Crystal & Space group & System & experiment & Theory & Remark & ω$_{max}$(Γ) [cm⁻¹] \\
\hline
ThVB4 & Cmmm & - & - & SevenNet-0 (machine-learned potential) & without LO-TO splitting & 829 \\
tungsten trisulfide & No. 221 & +3% isotropic strain within the (001) plane & - & DFT-r2SCAN & without LO-TO splitting & 359 \\
Mg$_4$ZnS$_2$Te$_3$ & No. 160 & - & - & PET-OMat-S (machine-learned potential) & without LO-TO splitting & 358 \\
rutile magnesium fluoride & No. 136 & -3.6% (001) biaxial strain, out-of-plane dimension fixed & unstrained MgF2 (rutile, P42/mnm): highest zone-centre phonon = 511.2 cm⁻¹ (single crystal, 300 K, Raman spectroscopy) & PBE+D3 & without LO-TO splitting & 558 \\
ordered Zr$_{0.5}$Ti$_{0.5}$H & No. 47 & - & - & RPBE & without LO-TO splitting & 1320 \\
zirconium germanate & No. 115 & - & ZrGeO4 (I41/a): highest zone-centre phonon = 802 cm⁻¹ (powder, Raman spectroscopy) & DFT-PBE & without LO-TO splitting & 678 \\
Ag5AsS4 & Cmc21 & - & - & MACE-MPA-0 (machine-learned potential) & without LO-TO splitting & 346 \\
CsKSn$_2$I$_6$ & No. 123 & - & - & SevenNet-l3i5 (machine-learned potential) & without LO-TO splitting & 115 \\
KLi$_6$BiO$_6$ & No. 166 & under uniaxial strain of +1.5% in the [1$\bar{1}$00] direction & - & DFT-PBE & without LO-TO splitting & 547 \\
SnZrHfO₆ & P3m1, trigonal & - & - & SevenNet-0 (machine-learned potential) & without LO-TO splitting & 563 \\
MnFeCo$_6$ & No. 123 & - & - & PET-OMat-S (machine-learned potential) & without LO-TO splitting & 278 \\
PbSnSTe & Pmmn & +1.2% uniaxial strain along [001] & - & DFT-PBE & without LO-TO splitting & 160 \\
Mg$_2$Cd & No. 225 & - & - & vdW-DF2 & without LO-TO splitting & 189 \\
Li3N & P6/mmm & +3% biaxial strain in the (10-10) plane & - & DFT-PBEsol & without LO-TO splitting & 618 \\
cobalt(II) chloride & - & sheet, uniaxial ε = +0.75% along the shortest lattice translation & - & DFT-PBEsol & without LO-TO splitting & 267 \\
PbCaNb$_2$O$_6$ & No. 123 & - & - & DFT-PBEsol & without LO-TO splitting & 686 \\
ordered Sn$_{0.25}$Si$_{0.75}$C & No. 215 & at a pressure of 4 GPa & - & DFT-PBEsol & without LO-TO splitting & 798 \\
bismuth sodium titanate & No. 123 & - & - & DFT-PBEsol & without LO-TO splitting & 768 \\
2H-silicon & - & under uniaxial strain of +0.8% in the [0001] direction & unstrained Si (4-layer polytype, P63/mmc): highest zone-centre phonon = 516 cm⁻¹ (powder, Raman at room temperature) & GFN1-xTB (tight binding) & without LO-TO splitting & 437 \\
thorium monoarsenide & No. 221 & - & - & PET-OMat-S (machine-learned potential) & without LO-TO splitting & 131 \\
LaGa$_2$ & No. 191 & - & - & DFT-PBEsol & without LO-TO splitting & 247 \\
AlSn$_2$VO$_8$ & No. 82 & - & - & PET-MAD-S 1.6 (machine-learned potential) & without LO-TO splitting & 811 \\
carbon & - & sheet, under an in-plane biaxial strain of -0.8% & - & SCC-DFTB+LJ (tight binding) & without LO-TO splitting & 1837 \\
L10 PtNi & P4/mmm & at 8 GPa & - & MEAM (force field) & without LO-TO splitting & 261 \\
Ga$_3$PSb$_2$ & No. 44 & with the lattice vectors of Ga$_3$AsSb$_2$ & - & MACE-MPA-0 (machine-learned potential) & without LO-TO splitting & 316 \\
Sc3AlN4 & Cmmm & +2% uniaxial strain along [001] & - & DFT-r2SCAN & without LO-TO splitting & 702 \\
Ti$_2$MoPt & No. 225 & - & - & EAM (force field) & without LO-TO splitting & 230 \\
NiAg & No. 166 & - & - & DFT-PBEsol & without LO-TO splitting & 250 \\
TiMoAlC & No. 164 & - & - & DFT-PBEsol & without LO-TO splitting & 665 \\
ordered In$_{0.5}$Ga$_{0.5}$N & No. 156 & +2% (10$\bar{1}$0) biaxial strain, out-of-plane dimension fixed & - & DFT-PBEsol & without LO-TO splitting & 607 \\
ordered Hg$_{0.5}$Zn$_{0.5}$S & No. 156 & with the lattice vectors of HgZnSe$_2$ & - & Stillinger-Weber (force field) & without LO-TO splitting & 386 \\
CsCdI2Br & Pmmm & -1.2% uniaxial strain along [010] & - & DFT-PBEsol & without LO-TO splitting & 176 \\